Simulation summary

DD-r2SCANH predicts that CeCs2I6 (#164) has a theoretical minimum direct band gap of 2.736 eV.
v2-sregTM gives Cu3Nb2 (#139) a theoretical energy band gap of 0.00 eV.
r²SCAN predicts that Pb2Sn2STe3 (P4/mmm) has a reflectivity at 589 nm of 64.33 %, a n(589 nm) of 5.083, an imaginary refractive index (589 nm) of 4.472, a n(193 nm) of 1.366 and an imaginary refractive index (193 nm) of 1.338.
GGA-PBEsol gives TaMoCo4 (P-3m1) (remark: doubtful: two programs disagree under PBEsol) an electronic density of states near the Fermi level (within about 0.4 eV) of 1.496 states/eV per atom and a largest local magnetic moment (spin contribution) of 0.249 μ_B.
GGA-PBEsol gives SnFeMn (#62) a first-shell Mn bond distance (max.) of 2.767 Å.
SevenNet-0 (machine-learned potential) predicts that Ir5RuMoTa (#25) has a Hill-averaged shear modulus GH of 70.48 GPa, a Hill-averaged Young's modulus of 196.7 GPa, a VRH Poisson's ratio of 0.396, a polycrystalline P-wave velocity of 4.685 km/s, an aggregate shear-wave velocity VS of 1.948 km/s and a Debye temperature (elastic) of 266.2 K.
GAM gives CdCu2Sr2O2Se2 (#139) a theoretical energy band gap of 0.33 eV.
PET-OMAD-S (machine-learned potential) gives WRu4NiAl2 (R-3m) (+1.2% biaxial strain in the (10-10) plane) an energy difference ΔE with respect to the unstrained lattice of 4.856 meV atom⁻¹ and a direction-averaged in-plane stress σip (positive for tension) of 4.799 GPa.
r²SCAN predicts that MgPbSnTe3 (P3m1) (+1.5% uniaxial strain along [0001]) has an average volume per atom of 31.5 Å³/atom.
PBEsol+D3 gives Cd4CaBaAs4 (#65) a formation energy per atom of -0.50 eV/atom.
GGA-PBEsol predicts that InTlNi4Hf4Sb2 (#82) (keeping the Hf4Pt4TlInSb2 lattice) (remark: doubtful: the gap is so narrow that the bands may be inverted) has a direction-averaged hole mass mh (harmonic mean) of 0.531 m₀.
MACE-MPA-0+D3(BJ) (machine-learned potential) predicts that Te4As3PSe2 (Cm) (remark: without LO-TO splitting) has a maximum zone-center phonon frequency (no LO-TO splitting) of 248 cm-1.
MACE-MPA-0 (machine-learned potential) gives ilmenite-type ZnGeO3 (R-3) a formation energy per atom of -1.70 eV/atom.
LDA gives PbSrH2O2ClBr (#156) (-0.8% strain applied along the [11-20] axis) a conduction-band effective mass of 0.44 m₀.
HSE gives Ru3CoAl4 (Cmmm) an electronic density of states near the Fermi level (within about 0.2 eV) of 0.349 states/eV per atom.
r2SCAN+D3(BJ) gives C10H6Se2 (P-1) (at 1 GPa) a direction-averaged hole mass mh (harmonic mean) of 1.732 m₀.
LDA gives PtCuO3 (#148) an electronic density of states near the Fermi level (within about 0.2 eV) of 0.768 states/eV per atom.
Measurements on Co2Y (Fd-3m) find a volume of 15.65 Å³/atom (diffraction). LDA predicts that cubic Laves phase Co2Y (remark: doubtful) has an average volume per atom of 13.8 Å³/atom.
r²SCAN gives GaAlAu10Sr2 (#115) (-1% strain applied along the [001] axis) a lattice parameter along the a axis of 7.229 Å, a lattice parameter c of 5.273 Å, a crystallographic density Dx of 13.51 g cm⁻³, an average nearest-neighbor distance of 2.798 Å, a d_min(Au–first shell) of 2.637 Å and a first-shell Au bond distance (max.) of 3.306 Å.
TM predicts that Ni7Fe5 (#12) has an electronic density of states near the Fermi level (within about 0.4 eV) of 0.859 states/eV per atom, a spin polarization P close to the Fermi level of -54.53 % and a largest local magnetic moment (spin contribution) of 2.678 μ_B.
r²SCAN predicts that Y4CaSrO8 (#38) (+2.4% equibiaxial strain in (001)) has an average volume per atom of 15.0 Å³/atom.
PBEsol+DMFT predicts that Rb2FeSe2O6 (R-3m) (on the lattice of K2FeSe2O6) has a max. long-lived d moment (PM state) of 3.857 μ_B and a maximum short-time (τ = 0) d-shell moment of 3.878 μ_B.
r²SCAN predicts that Zn2LuSbO6 (#146) has a conduction-band effective mass of 0.29 m₀.
BEEF-vdW predicts that Y2Ta2Rh3 (R-3m) has an average volume per atom of 21.0 Å³/atom.